DFT results

crystal, symmetry, case, functional, remark, result, expt.
SnSSe, -, "ultrathin sheet, uniaxial strain of +1.2% parallel to the shortest primitive vector", PBEsol+SOC, -, theoretical band gap Eg 0.8 eV, -
YSc2N3, "P-3m1, no. 164", -, PBEsol, -, enthalpy of formation -2.0 eV per atom, -
CsMn2P2, "I4/mmm, no. 139", ferromagnetic (110) sheets with alternating magnetization, PBEsol, -, DOS near EF (about ±0.4 eV) 1.062 states/eV per atom; largest local magnetic moment (spin contribution) 1.431 Bohr magnetons; energy relative to the FM-initialized state 165.9 meV per Mn atom, "CsMn2P2 (I4/mmm): ordered moment = 2.94 μB (for Mn, 3.5 K, neutron powder diffraction)"
spinel CoRh2O4, -, -2.25% equibiaxial strain in (001), PBE, doubtful, strain energy Es 9.242 meV atom⁻¹, -
corundum-type In2O3, -, +1% equibiaxial strain in (11-20), PBEsol, -, out-of-plane strain ε⊥ for the (11-20) orientation -0.943 %, -
KBiHf2O6, "Amm2, no. 38", +4.5% biaxial (001) strain at constant perpendicular cell length, PBE, -, mean in-plane stress σ∥ (positive = tensile) 13.09 GPa, -
Cd5MgS6, "Cm, no. 8", -, PBE, -, mean atomic volume 26 Å³/atom, -
SnSi4C5, I-4m2, -, PBE, -, θD from elastic constants 878.3 K, -
Ge7Si, Cmm2, -1% biaxial strain in the (001) plane, r²SCAN, -, mean atomic volume 22 Å³/atom, -
ScGaO3, "R32, no. 155", -, PBE, -, enthalpy of formation -2.6 eV per atom, -
cubic perovskite SrHfO3, -, -, LDA, -, incompressibility 190 GPa, -
SnGeSe2, "Pmc2_1, no. 26", +1% equibiaxial strain in (001), rev-vdW-DF2, -, direction-averaged hole mass mh (harmonic mean) 0.400 m_0; strain energy Es 1.177 meV atom⁻¹; mean in-plane stress σ∥ (positive = tensile) 0.783 GPa, -